Calculated properties

Task: estimate the PBE+U result for barium chromium manganese oxide (Ba₃Cr₂MnO₉) (#5).
Answer: lattice constant a 9.925 Å, lattice constant b 5.770 Å, lattice constant c 7.797 Å and β of the conventional cell 114.2 °

Task: estimate the PBEsol result for LaTaO4 (P-4m2) (at 4.5 GPa).
Answer: lattice constant a 3.581 Å, lattice constant c 5.615 Å, density 8.852 g/cm³, mean distance to the nearest neighbour 2.152 Å and mean distance from the La site to its 4 nearest neighbours 2.280 Å

Q: What does PBE give for ordered Mg₀.₅Zn₀.₅F₂ (#113) ((001) biaxial strain, ε = +2%)?
A: The lattice constant a is 4.842 Å, the lattice constant c is 6.177 Å, the density is 3.800 g/cm³, the mean distance to the nearest neighbour is 2.029 Å, the shortest distance from Mg to its first shell of neighbours is 2.021 Å and the longest distance from Mg to its first shell of neighbours is 2.070 Å.

Q: What does PBEsol give for intermetallic Ag₂Ni₃Sn₂ (#8) ((010) biaxial strain, ε = -3%)?
A: The lattice constant a is 11.59 Å, the lattice constant b is 4.156 Å, the lattice constant c is 4.998 Å, the density is 9.429 g/cm³, the mean distance to the nearest neighbour is 2.466 Å and the shortest distance from Ag to its first shell of neighbours is 2.558 Å.

Q: What does r2SCAN give for ordered Hf₀.₁₂₅Ti₀.₈₇₅Si (#69) ((100) biaxial strain, ε = +1%)?
A: The lattice constant a is 7.295 Å, the lattice constant b is 8.605 Å, the lattice constant c is 15.29 Å, the density is 5.108 g/cm³, the mean distance to the nearest neighbour is 2.625 Å and the shortest distance from Ti to its first shell of neighbours is 2.592 Å.

Task: estimate the PBE result for intermetallic Ni₂CuSn (#156) ((0001) biaxial strain, ε = -4.5%).
Answer: lattice constant a 4.049 Å, lattice constant c 10.90 Å, density 9.646 g/cm³, mean distance to the nearest neighbour 2.485 Å, shortest distance from Sn to its first shell of neighbours 2.489 Å and longest distance from Sn to its first shell of neighbours 3.026 Å

Task: estimate the r2SCAN result for tantalum nitride (TaN) (#109) ((001) biaxial strain, ε = -2%).
Answer: lattice constant a 2.848 Å, lattice constant c 10.35 Å, density 15.43 g/cm³, mean distance to the nearest neighbour 2.185 Å, shortest distance from N to its first shell of neighbours 2.185 Å and longest distance from N to its first shell of neighbours 2.247 Å
Experimentally, unstrained TaN (hexagonal, P-62m) has a density of 14.36 g/cm³ (theoretical density).

Q: What does PBEsol give for ordered W₀.₂₅Mo₀.₇₅ (#10)?
A: The lattice constant a is 2.720 Å, the lattice constant b is 4.438 Å, the lattice constant c is 5.200 Å, the density is 12.67 g/cm³, the mean distance to the nearest neighbour is 2.713 Å and the β of the conventional cell is 100.1 °.

Task: estimate the PBE result for MgCu2-type Fe₂Y ((111) biaxial strain, ε = -3%).
Answer: lattice constant a 7.191 Å, density 7.181 g/cm³, mean distance to the nearest neighbour 2.657 Å, shortest distance from Y to its first shell of neighbours 2.934 Å, longest distance from Y to its first shell of neighbours 3.186 Å and strain normal to the (111) plane 2.492 %
Experimentally, unstrained Fe2Y (C15 cubic Laves phase, Fd-3m) has a = 7.357 Å (300 K, powder XRD).

Q: What does rev-vdW-DF2 give for PbTaCSn (#156)?
A: The lattice constant a is 3.354 Å, the lattice constant c is 26.12 Å, the density is 10.16 g/cm³ and the mean distance to the nearest neighbour is 2.386 Å.

Task: estimate the PBEsol result for hafnium titanium nitride (HfTiN) (#65).
Answer: lattice constant a 6.948 Å, lattice constant b 7.491 Å, lattice constant c 3.122 Å, density 9.824 g/cm³, mean distance to the nearest neighbour 2.119 Å and shortest distance from N to its first shell of neighbours 2.084 Å

Q: What does PBE+D3(BJ) give for TaW2ReSe8 (Pmm2) (+1.6% uniaxial strain along [001])?
A: The lattice constant a is 3.315 Å, the lattice constant b is 12.44 Å, the lattice constant c is 5.822 Å, the density is 9.452 g/cm³, the mean distance to the nearest neighbour is 2.537 Å and the shortest distance from Se to its first shell of neighbours is 2.518 Å.

Task: estimate the PBEsol result for ordered Cd₀.₅Zn₀.₅O (#156) (uniaxial strain ε = -1% along [0001]).
Answer: lattice constant a 3.398 Å, lattice constant c 11.14 Å, density 6.252 g/cm³, mean distance to the nearest neighbour 2.038 Å, shortest distance from O to its first shell of neighbours 1.941 Å and longest distance from O to its first shell of neighbours 2.201 Å

Q: What does PBE give for ordered Hf₀.₂Zr₀.₈O₂ (#166)?
A: The lattice constant a is 3.613 Å, the lattice constant c is 44.25 Å, the density is 7.007 g/cm³, the mean distance to the nearest neighbour is 2.207 Å, the shortest distance from Hf to its first shell of neighbours is 2.185 Å and the longest distance from Hf to its first shell of neighbours is 2.206 Å.

Task: estimate the PBEsol result for Ti2InN (P63/mmc) (at 3 GPa).
Answer: lattice constant a 3.033 Å, lattice constant c 13.82 Å, density 6.774 g/cm³, mean distance to the nearest neighbour 2.285 Å, shortest distance from N to its first shell of neighbours 2.070 Å and longest distance from N to its first shell of neighbours 2.070 Å
Experiment gives Ti2InN (P63/mmc) at ambient pressure a = 3.074, c = 13.975 Å (powder XRD) and a density of 6.54 g/cm³ (theoretical density from lattice parameters).

Q: What does PBEsol give for cobalt zirconium silicide (Co₂ZrSi₂) (#139)?
A: The lattice constant a is 3.705 Å, the lattice constant c is 9.584 Å, the density is 6.698 g/cm³, the mean distance to the nearest neighbour is 2.350 Å, the shortest distance from Si to its first shell of neighbours is 2.221 Å and the longest distance from Si to its first shell of neighbours is 2.342 Å.